{"formula": "zinc-blende aluminum phosphide", "sg": "F-43m", "xc": "GGA-PBE", "V/N [Å^3/atom]": 20.9}
{"formula": "ZnSiBi2", "sg": "R3m", "xc": "GGA-PBE", "V/N [Å^3/atom]": 31.9}
{"formula": "Ga4AsP3", "sg": "P-43m", "xc": "MACE-MPA-0 (machine-learned potential)", "V/N [Å^3/atom]": 21.5}
{"formula": "Mn3Pt", "sg": "P63/mmc", "measured": "Mn3Pt (Pm-3m): volume 14.08 Å³/atom (diffraction)", "xc": "LDA", "V/N [Å^3/atom]": 11.2}